Calculated properties

crystal; space group; case; theory; result; experimental value
AgGdOSe; P4/nmm, #129; -; PBEsol; "lattice constant a 3.947 Å; lattice constant c 9.184 Å; density 8.359 g/cm³; mean distance to the nearest neighbour 2.507 Å; shortest distance from Se to its first shell of neighbours 2.740 Å; longest distance from Se to its first shell of neighbours 2.740 Å"; -
Ba3Sr3Ir3Al2Ga; Cm; -; r2SCAN; "lattice constant a 7.492 Å; lattice constant b 12.98 Å; lattice constant c 9.020 Å; density 5.420 g/cm³; mean distance to the nearest neighbour 2.896 Å; β of the conventional cell 106.2 °"; -
NpB2C; R-3m; -; PBEsol; "lattice constant a 6.503 Å; lattice constant c 10.48 Å; density 10.54 g/cm³; mean distance to the nearest neighbour 1.731 Å"; a = 6.532, c = 10.769 Å (ThB2C-type rhombohedral, single crystal, 295 K, hexagonal setting, single-crystal X-ray diffraction)
Al₆NiPtTi₄; Imm2, #44; under biaxial strain of +1% in the (001) plane; r2SCAN; "lattice constant a 3.926 Å; lattice constant b 3.945 Å; lattice constant c 23.58 Å; density 5.520 g/cm³; mean distance to the nearest neighbour 2.720 Å; shortest distance from Ti to its first shell of neighbours 2.684 Å"; -
CN₂OSe₂; P2₁2₁2₁, #19; at 1 gigapascals; r2SCAN+D3(BJ); "lattice constant a 4.287 Å; lattice constant b 9.101 Å; lattice constant c 10.54 Å; density 3.457 g/cm³; mean distance to the nearest neighbour 1.530 Å; shortest distance from C to its first shell of neighbours 1.165 Å"; -
AuInNiPd; Pmmm, #47; -; PBEsol; "lattice constant a 3.769 Å; lattice constant b 3.993 Å; lattice constant c 4.072 Å; density 12.92 g/cm³; mean distance to the nearest neighbour 2.746 Å"; -
post-aragonite CCaO₃; -; -; r2SCAN; "lattice constant a 4.947 Å; lattice constant b 4.952 Å; lattice constant c 4.307 Å; density 3.150 g/cm³; mean distance to the nearest neighbour 1.521 Å; shortest distance from C to its first shell of neighbours 1.282 Å"; CCaO3 (R-3c): density = 2.7102 g/cm³ (293 K, given as specific gravity)
Pb4Cd2O4BrCl3; P1; +0.75% biaxial strain in the (010) plane; r2SCAN+rVV10; "lattice constant a 6.491 Å; lattice constant b 6.980 Å; lattice constant c 7.703 Å; density 7.043 g/cm³; mean distance to the nearest neighbour 2.372 Å; shortest distance from O to its first shell of neighbours 2.156 Å"; -
CaH₆IrNa; I4̄m2, #119; -; HSE06; "lattice constant a 5.085 Å; lattice constant c 7.198 Å; density 4.662 g/cm³; mean distance to the nearest neighbour 1.865 Å"; -
AlC₂Cr₂Ti; P6₃/mmc, #194; -2% strain applied along the [0001] axis; PBEsol; "lattice constant a 2.901 Å; lattice constant c 17.32 Å; density 5.337 g/cm³; mean distance to the nearest neighbour 2.089 Å; shortest distance from C to its first shell of neighbours 1.942 Å; longest distance from C to its first shell of neighbours 2.124 Å"; "unstrained AlC2Cr2Ti (P63/mmc): density = 5.04 g/cm³ (ceramic); unstrained AlC2Cr2Ti (P63/mmc): a = 2.926, c = 17.867 Å (295 K, powder X-ray diffraction)"
MoFeIr2; P4/mmm; -1.2% uniaxial strain along [001]; r2SCAN; "lattice constant a 3.794 Å; lattice constant c 3.728 Å; density 16.59 g/cm³; mean distance to the nearest neighbour 2.660 Å; shortest distance from Mo to its first shell of neighbours 2.660 Å; longest distance from Mo to its first shell of neighbours 2.683 Å"; -
Hf2ZrSnS8; P2/m; -; r2SCAN+rVV10; "lattice constant a 5.911 Å; lattice constant b 7.310 Å; lattice constant c 6.326 Å; density 5.002 g/cm³; mean distance to the nearest neighbour 2.546 Å; β of the conventional cell 90.12 °"; -
CoMo₄NiRu₆; Cm, #8; -; r2SCAN; "lattice constant a 26.12 Å; lattice constant b 2.721 Å; lattice constant c 4.711 Å; density 11.17 g/cm³; mean distance to the nearest neighbour 2.618 Å; β of the conventional cell 100.4 °"; -
C₄₀H₆₀N₂O₆; P1̄, #2; at 2 gigapascals; rVV10; "lattice constant a 4.696 Å; lattice constant b 10.28 Å; density 1.426 g/cm³; mean distance to the nearest neighbour 1.127 Å; shortest distance from N to its first shell of neighbours 1.362 Å; longest distance from N to its first shell of neighbours 1.474 Å"; C40H60N2O6 (P-1): a = 5.097, b = 10.746, c = 16.604 Å (single crystal, 120 K, single-crystal X-ray diffraction, on the paper's own axes)
AsB₄NP₂; P3m1, #156; at 5 gigapascals; r2SCAN; "lattice constant a 3.084 Å; lattice constant c 10.20 Å; density 3.836 g/cm³; mean distance to the nearest neighbour 1.822 Å; shortest distance from P to its first shell of neighbours 1.900 Å; longest distance from P to its first shell of neighbours 1.959 Å"; -
CuRh₈; I4/mmm, #139; -; r2SCAN; "lattice constant a 8.037 Å; lattice constant c 3.795 Å; density 12.01 g/cm³; mean distance to the nearest neighbour 2.668 Å; shortest distance from Rh to its first shell of neighbours 2.663 Å; longest distance from Rh to its first shell of neighbours 2.697 Å"; -